DFT results

According to PBE, the neutral point defect Ga_Be in Be₂GaTi₃ intermetallic in P3̄m1, No. 164 (36-atom cell, chemical potentials of the pure elements) (remark: doubtful: it includes the strain energy of another functional's geometry) has a formation energy of -0.34 eV. Measurements on MgTiO3 (R-3) find a static permittivity of 17. At the PBEsol level, geikielite (MgTiO3) in R-3 shows a static dielectric constant of 18.7. According to HSE06@PBE, a (100)-oriented surface of Ga₂AlAs₃ (gallium aluminum arsenide) in Imm2, No. 44 (slab thickness = 10.2 Å) has an ionization energy of 5.44 eV. According to r2SCAN, the neutral point defect V_As (site 2 of 6) in InGaAs₂ (indium gallium arsenide) in P1, No. 1 (24-atom supercell) has a calculated gap between filled and empty levels of 0.000 eV. According to PBE, the neutral point defect Ta_Nb in TaNbC₂ (tantalum niobium carbide) in R3̄m, No. 166 (28-atom supercell) has a density of states within about 0.4 eV of the Fermi level of 0.337 states/eV per atom. According to AM05, a film with its surfaces parallel to the (001) planes of WMo₂Si₆ (tungsten molybdenum silicide) (film thickness ca. 10 Å, Miller indices {100} in the underlying tetragonal lattice, Ta substitution at the outermost Mo positions) has a density of states within about 0.2 eV of the Fermi level of 0.444 states/eV per atom. According to r2SCAN+rVV10, the neutral point defect Cuᵢ in Cr₂F₅ (chromium fluoride) in C2/c, No. 15 (28-atom supercell) has a net spin moment of the cell of 29 μB and a largest spin moment on one atom of 3.063 μB. At the r2SCAN+D3(BJ) level, the point defect Lu_Zr in tetragonal ZrOS in P4/nmm, No. 129 (1 out of 8) shows a substitution energy of 0.72 eV. According to HSE06@PBE, InGa₂P₃ (indium gallium phosphide) in I4̄m2, No. 119 has a calculated widest gap near the Fermi level of 2.003 eV and a calculated gap between filled and empty levels of 2.003 eV. At the PBE+D3(BJ) level, the point defect C_N (site 2 of 6) in InGa₅N₆ (indium gallium nitride) in P3m1, No. 156 (16.7% C substitution) (remark: doubtful) shows a net spin moment of the cell of 0.130 μB and a largest spin moment on one atom of 0.021 μB. According to PBEsol, Zr₂CN in P4/nmm, No. 129 has a density of states within about 0.2 eV of the Fermi level of 0.220 states/eV per atom. According to r2SCAN, PbCdSeS in I4̄m2, No. 119 (remark: doubtful: the cell and its end members may not have kept one structure) has an energy of mixing from PbCdS2 and PbCdSe2 in the P4/mmm structure of 7.810 meV/atom. At the PBE level, a (010)-oriented surface of GaAl₂Sb₃ (gallium aluminum antimonide) in Cm, No. 8 (slab thickness = 19.6 Å) shows an ionization energy of 4.64 eV. At the LDA level, MgZn2O3 in Cm shows a formation energy of -2.15 eV per atom. At the PBEsol+D3(BJ) level, the neutral point defect Si_Sn in SnSiS₂Se₂ in C2, No. 5 (30-atom supercell at +3% (001) epitaxial strain ({110} in tetragonal indexing), pure-element chemical potentials) (remark: doubtful: it includes the strain energy of another functional's geometry) shows a formation energy of -0.26 eV. According to PBEsol, a (101)-oriented surface of L10 NiFe in P4/mmm, No. 123 (slab thickness = 12.1 Å) has a surface energy of 2.52 J/m². At the PBEsol level, a (010)-oriented surface of Nb₄As₃P in Cm, No. 8 (slab thickness = 3.4 Å) shows a density of states within about 0.2 eV of the Fermi level of 1.028 states/eV per atom. At the PBE level, TiRuO4 in Cmmm shows a lattice constant a of 6.547 Å, a lattice constant b of 6.660 Å, a lattice constant c of 2.969 Å, a density of 5.463 g/cm³, a mean distance to the nearest neighbour of 1.971 Å and a shortest distance between two atoms of 1.955 Å. At the PBE level, the neutral point defect Moᵢ in WMoO₆ (tungsten molybdenum oxide) in P4mm, No. 99 (biaxial ε_∥ = -1.5% on (001), 32 atoms/cell) shows a largest shift of a host atom of 0.534 Å. When MoS2 (P63/mmc) is measured, the electron affinity is 4 eV. According to PBE+D3(BJ), a two-dimensional crystal of rhombohedral MoS₂ (4-layer stack) (remark: doubtful) has an electron affinity of 4.17 eV. As measured, V2O5 (Pmmn) has a volume of 12.91 Å³/atom (diffraction). At the PBE+D3(BJ) level, alpha-V₂O₅ shows a volume of 12.9 Å³ per atom. According to PBE, a (0001) film of Nb2Mn (about 11 Å thick ({111} on the underlying cubic axes), with Zr for the outermost Nb) has a calculated band gap of 0.00 eV. According to r2SCAN+D3(BJ), a two-dimensional crystal of SbAsI₆ in R3, No. 146 (layer count 1) has an electron affinity of 3.94 eV. According to WC, a (112̄0)-oriented surface of Ga₃PAsSb in P3m1, No. 156 (slab thickness = 8.2 Å) (remark: doubtful: it includes the strain energy of another functional's geometry) has a surface energy of 0.58 J/m².